Computed values

## orthorhombic MnCo4Al2Ga [Pmmm, orthorhombic]
DFT-PBEsol results
remark: without LO-TO splitting
highest optical phonon frequency at Γ: 373 cm^-1

## trigonal In3Al2BAs6 [P3m1, trigonal]
MACE-MPA-0 (machine-learned potential) results
remark: without LO-TO splitting
highest optical phonon frequency at Γ: 467 cm^-1

## monoclinic Ni3Cu2Co2 [C2/m, monoclinic]
MACE-MPA-0 (machine-learned potential) results
remark: without LO-TO splitting
highest optical phonon frequency at Γ: 256 cm^-1

## tetragonal Ru2CoAl2 [I4/mmm, tetragonal]
PET-OMat-S (machine-learned potential) results
remark: without LO-TO splitting
highest optical phonon frequency at Γ: 377 cm^-1

## cubic C4H12Br4FeP [F-43m, cubic], +2% biaxial strain in the (001) plane, other dimensions held
r2SCAN+D3(BJ) results
remark: without LO-TO splitting
highest optical phonon frequency at Γ: 3135 cm^-1

## orthorhombic InAl2Sb3 [Imm2, orthorhombic], +1.5% shear strain between [010] and [100]
DFT (LDA) results
remark: without LO-TO splitting
highest optical phonon frequency at Γ: 316 cm^-1

## tetragonal InGaAlN3 [I4mm, tetragonal]
PET-MAD-S 1.6 (machine-learned potential) results
remark: without LO-TO splitting
highest optical phonon frequency at Γ: 698 cm^-1

## SnSi5C6 [P-4m2]
GFN1-xTB (tight binding) results
remark: without LO-TO splitting
highest optical phonon frequency at Γ: 793 cm^-1

## W8Re [I4/mmm]
GFN1-xTB (tight binding) results
remark: without LO-TO splitting
highest optical phonon frequency at Γ: 195 cm^-1

## Zr3Ta5N8 [Amm2]
MACE-MPA-0 (machine-learned potential) results
remark: without LO-TO splitting
highest optical phonon frequency at Γ: 650 cm^-1

## Ru4Zn3Sn [I4/mmm]
DFT (LDA) results
remark: without LO-TO splitting
highest optical phonon frequency at Γ: 250 cm^-1

## Nb5Cu3 [P4/mmm]
PET-OMAD-S (machine-learned potential) results
remark: without LO-TO splitting
highest optical phonon frequency at Γ: 244 cm^-1

## monoclinic MgIn2HfN4 [P2/m, monoclinic]
PET-MAD-S 1.6 (machine-learned potential) results
remark: without LO-TO splitting
highest optical phonon frequency at Γ: 660 cm^-1

## monoclinic Au2In2Te3S [C2, monoclinic]
PET-OMAD-S (machine-learned potential) results
remark: without LO-TO splitting
highest optical phonon frequency at Γ: 295 cm^-1

## Sr2CdAl7 [P-4m2]
MACE-MPA-0 (machine-learned potential) results
remark: without LO-TO splitting
highest optical phonon frequency at Γ: 325 cm^-1

## orthorhombic germyl chloride [Cmc2_1, orthorhombic]
rVV10 results
remark: without LO-TO splitting
highest optical phonon frequency at Γ: 2137 cm^-1

## tetragonal Li4UO5 [I4/m, tetragonal], +1.5% biaxial strain in the (001) plane
DFT-PBEsol results
remark: without LO-TO splitting
highest optical phonon frequency at Γ: 695 cm^-1

## tetragonal carbon disulphide [P4_2/mnm, tetragonal], at 0.5 GPa
DFT (LDA) results
remark: without LO-TO splitting
highest optical phonon frequency at Γ: 1526 cm^-1
measured: CS2 (Cmce) at ambient pressure: highest zone-centre phonon = 1530 cm⁻¹ (ATR infrared)

## ZnBi2 [P-3m1]
vdW-DF2 results
remark: without LO-TO splitting
highest optical phonon frequency at Γ: 87 cm^-1

## C3H6N6O5 [P21/c], at 6 GPa
r2SCAN+D3(BJ) results
remark: without LO-TO splitting
highest optical phonon frequency at Γ: 3610 cm^-1

## monoclinic Na5NpO6 [C2/m, monoclinic], +2.25% biaxial strain in the (100) plane, other dimensions held
DFT-r2SCAN results
remark: without LO-TO splitting
highest optical phonon frequency at Γ: 675 cm^-1

## rhombohedral Sb3S4 [R-3m, rhombohedral]
rVV10 results
remark: without LO-TO splitting
highest optical phonon frequency at Γ: 237 cm^-1

## Pd5AuSn4 [Immm]
MACE-MPA-0 (machine-learned potential) results
remark: without LO-TO splitting
highest optical phonon frequency at Γ: 196 cm^-1

## C15 PuPt2
MACE-MPA-0 (machine-learned potential) results
remark: without LO-TO splitting
highest optical phonon frequency at Γ: 201 cm^-1